Simulation summary

trigonal ScInGa$_2$O$_6$(10$\bar{1}$0) slab (space group P$\bar{3}$m1), 8.6 Å thick
functional: DFT (PBEsol)
electron affinity (EA): 4.5 eV

orthorhombic CaAg (space group Cmcm), neutral Ag-on-Ca antisite defect (Ag$_{\mathrm{Ca}}$), Ag-rich case, periodic cell with 24 atoms
functional: PET-MAD-S 1.6 (machine-learned potential)
defect formation energy: 0.6 eV

Fe2AsI (space group P4mm), sheet, 1 layer
functional: DFT-LDA
electronic DOS in a window of about ±0.2 eV centered on the Fermi energy: 0.590 states/eV per atom
spin polarization P close to the Fermi level: -18.82 %
maximum spin magnetic moment on a single atom: 2.656 μ_B

rhombohedral In$_2$PSb (space group R3m)
functional: DFT (PBE)
lowest zone-centre optic mode frequency (negative when imaginary): 40.92 cm⁻¹

monoclinic Al$_5$InN$_2$P$_4$ (space group Pm)
functional: DFT (r2SCAN)
remark: doubtful
hole effective mass (harmonic mean over directions): 0.386 m₀

body-centered cubic Sr(001) slab, 11.7 Å thick
functional: r²SCAN+rVV10
work function: 2.6 eV
experimental value: Sr (phase not stated): work function = 2.59 eV (relatively uncertain value, thermionic emission)

ZB GaAs(110) slab, 4.1 Å thick
functional: DFT (PBE)
ionization energy: 5.2 eV
experimental value: ionisation energy = 5.4 eV (single crystal, (110) face, cleaved surface, photoelectric yield spectra)

orthorhombic Nb$_2$AsP(010) slab (space group Imm2), 6.9 Å thick
functional: DFT (PBEsol)
remark: doubtful: it includes the strain energy of another functional's geometry
surface energy σ: 2.6 J/m2

Ti2AuCuSi4 (space group P-4m2)
functional: DFT (PBEsol)
cell parameter a: 3.623 Å
cell parameter along the c axis: 8.639 Å

orthorhombic Si$_2$N$_2$O (space group Cmc2$_1$)
functional: DFT (PBE)
cell parameter a: 8.965 Å
length of lattice vector b: 5.548 Å
cell parameter along the c axis: 4.896 Å
experimental value: a = 8.871, b = 5.491, c = 4.85 Å (diffraction, on the paper's own axes)

θ-TaN (space group P-6m2), (11-20) surface, 7.4 Å film
functional: DFT (r2SCAN)
surface energy σ: 3.5 J/m2

orthorhombic Rb$_3$KHg$_2$O$_4$ (space group Amm2)
functional: DFT (PBE)
remark: doubtful
hole effective mass (harmonic mean over directions): 2.248 m₀

trigonal GeSi$_2$(11$\bar{2}$0) slab (space group P3m1), 3.9 Å layer with hydrogen surface passivation
functional: HSE06@PBE
calculated min. direct gap: 2.841 eV

monoclinic HfWO$_4$(001) slab (space group P2$_1$), 5.2 Å thick
functional: DFT (PBE)
calculated band gap E$_g$: 0.0 eV

zinc-blende AlAs
functional: RPBE
volume: 24 Å^3/atom
experimental value: volume = 22.67 Å³/atom (diffraction)

monoclinic RuCoGeSi(100) slab (space group P2$_1$), 9.3 Å thick
functional: DFT (PBEsol)
electronic DOS in a window of about ±0.2 eV centered on the Fermi energy: 0.593 states/eV per atom
maximum spin magnetic moment on a single atom: 0.002 μ_B

Pb3SSeTe (space group Imm2), (010) surface, 6.3 Å film
functional: DFT (PBE)
mean nearest-neighbour distance: 2.843 Å
extent of the slab's atomic coordinates along the surface normal: 3.747 Å
closest atom–atom distance: 2.687 Å

TiBr2Cl2 (space group C2)
functional: DFT (r2SCAN)
remark: doubtful
CBM effective mass: 4.48 m₀

YSc3Pt4Bi4 (space group P-43m)
functional: DFT-LDA
formation energy referenced to the F$\bar{4}$3m phases of YPtBi and ScPtBi: 7.760 meV atom⁻¹

trigonal CdZn$_3$S$_4$ (space group P3m1)
functional: PBE0@PBE
calculated largest energy gap near the Fermi level: 3.279 eV
calculated HOMO-LUMO energy gap ΔE$_{HL}$: 3.279 eV
experimental value: Cd0.25Zn0.75S (alloy, P63mc): band gap = 3.2 eV (film, optical absorption)

tetragonal ThRhSi$_3$ (space group I4mm), neutral Th self-interstitial (Th$_{\mathrm{i}}$), 25-atom supercell
functional: optB88-vdW
electronic DOS in a window of about ±0.4 eV centered on the Fermi energy: 0.416 states/eV per atom

orthorhombic TaWMoN$_3$ (space group Pmn2$_1$)
functional: DFT (PBEsol)
cell parameter a: 2.877 Å
length of lattice vector b: 8.550 Å
cell parameter along the c axis: 4.991 Å

trigonal AgSb$_2$AlTe$_5$ (space group P3m1), Ge substitutional on Al (Ge$_{\mathrm{Al}}$), 1/4 substitution
functional: rev-vdW-DF2
electronic DOS in a window of about ±0.4 eV centered on the Fermi energy: 0.284 states/eV per atom

LuVS4 (space group I41/amd)
functional: DFT (r2SCAN)
formation energy: -1.4 eV per atom

tetragonal BeZnO$_2$ (space group I$\bar{4}$2d), Au substitutional on Zn (Au$_{\mathrm{Zn}}$), 1/10 substitution
functional: PET-OMat-S (machine-learned potential)
substitution energy E$_{sub}$: 4.5 eV

trigonal Si$_2$CGe(11$\bar{2}$0) slab (space group P3m1), 6.8 Å thick
functional: DFT-LDA
ionization energy: 4.7 eV

β1-Ni$_3$Si(111) slab, 6.0 Å thick
functional: DFT (PBE)
remark: doubtful: it includes the strain energy of another functional's geometry
surface energy σ: 1.8 J/m2

Co2Cu (space group C2/m)
functional: MACE-MPA-0 (machine-learned potential)
volume: 11 Å^3/atom

Co3IrSi4 (space group R3), Ga substituting for Si (next to 6 Co, 1 Ir and 6 Si), 1 in 16
functional: DFT (PBE)
cell parameter a: 6.420 Å
cell parameter along the c axis: 7.925 Å
mean distance between the dopant and its 13 nearest neighbours: 2.656 Å
volume change per atom: 0.807 %

monoclinic Ti$_2$W$_3$ (space group C2/m)
functional: EAM (force field)
volume: 17 Å^3/atom

alpha-PbO, 2D slab, 5-layer slab
functional: PBE0@PBE
ionization energy: 5.2 eV

orthorhombic GeS, (100) biaxial strain, ε$_∥$ = +1.2%
functional: rev-vdW-DF2
calculated largest energy gap near the Fermi level: 1.317 eV
calculated HOMO-LUMO energy gap ΔE$_{HL}$: 1.317 eV
experimental value: unstrained GeS (orthorhombic, Pnma): band gap = 1.65 eV (direct)